compound, space group, system, method, remark, calculated band gap [eV], expt.
monoclinic VBiO4, C2/c, -, GW (G0W0@PBEsol), -, 3.69, -
magnesium zinc sulfide MgZn2S3, P3m1, -, CAM-B3LYP, -, 6.26, -
KNaNb2O6, Pm, -2.25% biaxial strain in the (001) plane, hybrid DFT (HSE06), -, 3.26, -
LiNbSe3, R3c, -, MS-B86bl, -, 0.86, -
strontium iridium boride SrIr3B2, P6/mmm, -, DFT-PBEsol, -, 0.00, -
Ti2IrGe5, C222, -, rSCAN, -, 0.00, -
indium gallium titanium antimonide InGa3TiSb5, R3m, -, HISS, "doubtful: the run may have ended in a false, metastable or unconverged electronic or spin state", 0.00, -
PbSnSSe, R3m, P = 2 GPa, CAM-B3LYP, doubtful: the cell's symmetry or starting geometry may have kept it from a lower structure, 2.38, -
magnesium phosphide MgP2, Pna2_1, -, HISS+SOC, -, 2.32, -
silver titanium indium oxide Ag2TiInO4, C2/m, -, HISS, not the ground state; doubtful, 1.78, -
Cl3F, Cmc2_1, -, DSH, -, 7.07, -
YScCS, R3m, -, HSE12s, -, 0.42, -
TlCu3O2, P2, at 20 GPa, r²SCAN+rVV10+SOC, -, 0.00, -
TiNb2B4, Immm, -, DFT-PBEsol, -, 0.00, -
gamma-copper(I) bromide, -, -, HSEsol, -, 2.05, "band gap = 2.94 eV (cubic, 300 K, direct)"
1T-VSe2, P-3m1, -1.6% biaxial strain in the (0001) plane, DFT (LDA), -, 0.00, -
Hf2Pd3Ag, P4mm, "+1% uniaxial strain along [001], other dimensions held", HSEsol+SOC, -, 0.00, -
Na2TaBiO6, Fm-3m, -, DFT (LDA), -, 1.10, -
chalcopyrite silver indium selenide, -, -, HISS+SOC, -, 1.35, "band gap = 1.2 eV (polycrystal, 295 K, optical transmittance)"
Ge2Sn3, R3m, -, LC-ωPBE, -, 4.02, -
strontium magnesium gold silicide SrMgAuSi2, I-4m2, -, SG4, -, 0.00, -
NaAlS2, C2, -, r²SCANh, -, 4.47, -
SrMgCu2Hg2, P-3m1, -, HSE12s, -, 0.00, -
Na3HF2, Immm, -0.8% uniaxial strain along [001], GW (G0W0@r²SCAN), -, 8.50, -
rhodium gallium germanide Rh2Ga2Ge, P-3m1, -, hybrid DFT (HSE06), -, 0.00, -
cubic ZrO2, Fm-3m, -, SOGGA11-X, -, 7.18, "band gap = 5.8 eV (cubic fluorite, indirect)"
Fe8CoNi3 intermetallic, C2/m, -, HSE12s, -, 0.00, -
Sn3GeO8, C2/m, -, HSE03+SOC, -, 2.62, -
Mg3Hg3S4Se2, P4mm, -, r²SCAN+SOC, -, 0.00, -
Y2NS, P63/mmc, on the lattice of Sc2NS, r²SCAN-L, -, 0.00, -
Mg3ZnO4, Pmm2, +3% biaxial strain in the (001) plane, DFT-PBEsol, -, 1.75, -
cesium magnesium silver sulfide CsMgAgS2, Cmme, +3% (010) biaxial strain, hybrid DFT (HSE06), -, 3.39, -